Calculated properties

ordered Sb2Se0.5Te2.5 (P2/m), two-dimensional (2D) nanosheet, 3-layer stack
functional: HSEsol
calculated lowest direct bandgap: 0.524 eV

Ru2Co2Pt3Ge2Si2 (P3m1)
functional: MACE-MPA-0 (machine-learned potential)
maximum phonon frequency at Γ (simulation cell): 362.1 cm-1

LiNbO3 (C2/c), (001) surface, 19.6 Å film
functional: HSEsol
calculated energy band gap: 4.11 eV
experiment: bulk LiNbO3 (R3c): optical gap 3.78 eV

(11-20) ordered Si0.25Ge0.75 surface (R3m), hydrogen-terminated film, 8.0 Å thick
functional: PBE
ionization energy: 4.55 eV

Sn2SiGeO8 (Immm), P substituting for O (next to 1 Ge, 1 Si and 1 Sn), 1 in 16
functional: PBEsol
total magnetic moment per cell: 0.927 μ_B
largest on-site spin moment: 0.362 μ_B

In3PAs2 (P3m1)
functional: PBE
cell length a: 4.322 Å
lattice constant c: 10.59 Å

VCl3, Mg substituting for V in a sheet, 12.5% Mg
functional: PBEsol
work function: 5.89 eV

Tl3AsS3 (R3m)
functional: RPBE
electron effective mass m*: 0.34 m₀

strontium tin oxide (SrSnO3) (R-3), vanadium atom occupying a Sn lattice site, 1/6 substitution
functional: r2SCAN
cell length a: 5.580 Å
lattice constant c: 16.13 Å
mean dopant–neighbour distance over the 6 closest atoms: 1.984 Å
change in average atomic volume: -2.026 %

RuPt (P-6m2), (11-20) surface, 9.6 Å film
functional: r2SCAN
DOS within ~0.2 eV of E_F: 1.428 states/eV per atom

HfSiC2 (P3m1)
functional: WC
hole eff. mass (directional harmonic avg.): 0.836 m₀

wurtzite CdSe (P63mc), (11-20) surface, 6.5 Å film
functional: PBEsol
calculated lowest direct bandgap: 1.765 eV
experiment: bulk CdSe (hexagonal, P63mc): band gap 1.74 eV

ordered GeS0.5Se0.5 (Pmc21), two-dimensional (2D) nanosheet, 3-layer stack
functional: HSE06@PBE
calculated energy band gap: 1.40 eV
experiment: bulk GeS0.5Se0.5 (alloy, Pnma): band gap 1.38 eV (polarised absorption and photoreflectance)

(11-20) 3R-LaCuO2 surface, t_film = 7.6 Å
functional: PBE+U+D3(BJ)
remark: doubtful: it includes the strain energy of another functional's geometry
surface energy per unit area: 1.07 J m⁻²

ordered Hf0.5Zr0.5N (P-6m2)
functional: PET-OMAD-S (machine-learned potential)
C44: 140.3 GPa

Cd6Se5Te (R3), point defect Hg_Cd (site 3 of 4), 1/12 substitution
functional: LDA
cell length a: 7.465 Å
lattice constant c: 21.14 Å
mean dopant–neighbour distance over the 4 closest atoms: 2.674 Å
change in average atomic volume: 0.199 %

(11-20) L11 PtCo surface (R-3m), t_film = 8.1 Å
functional: PBE
DOS within ~0.2 eV of E_F: 1.301 states/eV per atom
spin polarisation in the vicinity of the Fermi level: -71.40 %
largest on-site spin moment: 2.042 μ_B

(100) ordered In0.5Ga0.5P surface (Pmn21), t_film = 4.0 Å
functional: HSE06@PBE
CBM depth below vacuum: 3.43 eV

(0001) Mn3Sn surface (P63/mmc), t_film = 6.5 Å
functional: PBE
remark: doubtful
DOS within ~0.2 eV of E_F: 1.140 states/eV per atom

ordered Mg0.8Zn0.2O (R-3m), point defect V_O^0 (site 3 of 3), 40 atoms per supercell
functional: PBEsol
average outward displacement of the defect's nearest neighbors: -0.040 Å
largest host-atom relaxation distance: 0.127 Å

manganese aluminium boride MAB phase (Cmmm), point defect C_B, 1/10 substitution
functional: PBE
substitution energy E_sub: 1.92 eV

boron nitride (BN) (P-6m2), two-dimensional (2D) nanosheet, 2-layer stack
functional: HSE06
calculated energy band gap: 5.71 eV
experiment: BN (P-6m2): optical gap 6.15 eV (nanostructure, 1 layer, 4 K, deep-UV reflectance contrast)

(11-20) FeCoNi surface (P3m1), t_film = 3.7 Å
functional: PBEsol
work function: 4.46 eV

Ge3N4 (I-43d), O substituting for N, 1 in 16
functional: PBEsol
substitution energy E_sub: -0.53 eV

NbAs2 (C2/m), (100) surface, 4.1 Å film
functional: rSCAN
remark: doubtful: it includes the strain energy of another functional's geometry
surface energy per unit area: 1.08 J m⁻²

ordered Sn0.5Ge0.5Te0.5Se0.5 (Cm)
functional: LAK
remark: doubtful: it includes the strain energy of another functional's geometry
mixing energy relative to SnGeTe2 and SnGeSe2 in the Cm structure: 6.818 meV atom⁻¹

(001) ordered TiSi0.5Ge1.5 surface (P2/c), t_film = 6.5 Å
functional: PET-MAD-S 1.6 (machine-learned potential)
surface energy per unit area: 1.58 J m⁻²

LiCdSn (P63/mmc)
functional: PBE
remark: doubtful: it includes the strain energy of another functional's geometry
formation energy from the elements: -0.15 eV/atom

(010) CdMnZnTe3 surface (Imm2), t_film = 6.6 Å
functional: LDA
remark: doubtful: it includes the strain energy of another functional's geometry
surface energy per unit area: 0.48 J m⁻²

(110) PdPt2Ni surface (Pmmm), t_film = 8.9 Å
functional: PBEsol
total magnetic moment per atom: 0.42 Bohr magnetons per atom

ordered In0.5Al0.5Bi (Amm2)
functional: r2SCAN
DOS within ~0.2 eV of E_F: 0.362 states/eV per atom
average Fermi velocity: 9.039 10⁵ m/s

PdAs2 (Pa-3)
functional: PBEsol
formation energy from the elements: -0.34 eV/atom